Calculated properties

| Formula | Space group | Case | Functional | Result | lab value |
|---|---|---|---|---|---|
| CrB-type NbB | Cmcm | - | optB86b-vdW | electronic density of states near the Fermi level (within about 0.4 eV) 0.246 states/eV per atom | - |
| Ta6Mo | R-3m | W substituting for Ta (next to 3 Mo and 11 Ta), 1 in 24 | HISS | electronic density of states near the Fermi level (within about 0.4 eV) 0.833 states/eV per atom | - |
| Rh4SiP | R-3m | selenium dopant on a phosphorus site, sublattice concentration 1/4 | DFT (r2SCAN) | electronic density of states near the Fermi level (within about 0.4 eV) 0.463 states/eV per atom | - |
| Co4NiPtAl6 | C2/m | - | DFT-PBEsol | electronic density of states near the Fermi level (within about 0.4 eV) 0.478 states/eV per atom; degree of spin polarisation around E_F 16.06 %; Voigt–Reuss–Hill shear modulus 92.58 GPa; Young's modulus (Voigt–Reuss–Hill average) 238.4 GPa; maximum zone-centre vibrational frequency of the computational cell 402.3 cm^-1; maximum local spin moment 0.541 μB | - |
| IrO2 | P42/mnm | Sc substituting for Ir, 1 in 8 | WC | electronic density of states near the Fermi level (within about 0.4 eV) 0.472 states/eV per atom | - |
| Ca2Rh4GaSn3 | C222 | Pb substituting for Sn (4-fold site), 1 in 9 | DFT (LDA) | electronic density of states near the Fermi level (within about 0.4 eV) 0.510 states/eV per atom | - |
| Ag4AlGa | P321 | - | hybrid DFT (HSE06) | electronic density of states near the Fermi level (within about 0.4 eV) 0.259 states/eV per atom; E_mix (ref. Ag2Al and Ag2Ga, both P-62m) 0.863 meV/atom | - |
| hcp Co | P63/mmc | - | DFT (r2SCAN) | electronic density of states near the Fermi level (within about 0.4 eV) 0.813 states/eV per atom; degree of spin polarisation around E_F -68.16 %; maximum local spin moment 1.738 μB | ordered moment = 1.71 μB (powder, for Co) |
| TiV3In2C2 | P3m1 | zirconium dopant on a titanium site, sublattice concentration 1/4 | mBEEF | electronic density of states near the Fermi level (within about 0.4 eV) 0.603 states/eV per atom | - |
| Ca2Pt5P2 | P4/mmm | - | hybrid DFT (HSE06) | electronic density of states near the Fermi level (within about 0.4 eV) 0.251 states/eV per atom | - |
| ZrSnS2Te2 | P3m1 | W substituting for Sn (next to 6 Te), 1 in 8 | r2SCAN+rVV10 | electronic density of states near the Fermi level (within about 0.4 eV) 0.344 states/eV per atom | - |
| Y6PdBi2 | P31m | neutral Bi vacancy, 27-atom cell | DFT-PBEsol | electronic density of states near the Fermi level (within about 0.4 eV) 1.302 states/eV per atom | - |
| BaPd6Sb4 | P-6m2 | neutral antimony monovacancy (6-fold site), supercell of 33 atoms | HSE12 | electronic density of states near the Fermi level (within about 0.4 eV) 0.350 states/eV per atom | - |
| WTiSi3C5 | P3m1 | neutral carbon monovacancy (next to 1 Si and 3 Ti), supercell of 40 atoms | r2SCAN+SOC | electronic density of states near the Fermi level (within about 0.4 eV) 0.308 states/eV per atom | - |
| Nb2MoVS8 | Pmm2 | arsenic dopant on a sulfur site (next to 1 Mo and 2 Nb), 12.5% As-doped | MGGAC | electronic density of states near the Fermi level (within about 0.4 eV) 0.402 states/eV per atom; degree of spin polarisation around E_F -18.85 %; net magnetic moment of the simulation cell (spin only) 2.105 μB; maximum local spin moment 1.366 μB | - |
| HfPt9Sn2 | P4/mmm | - | DFT (r2SCAN) | electronic density of states near the Fermi level (within about 0.4 eV) 0.293 states/eV per atom | - |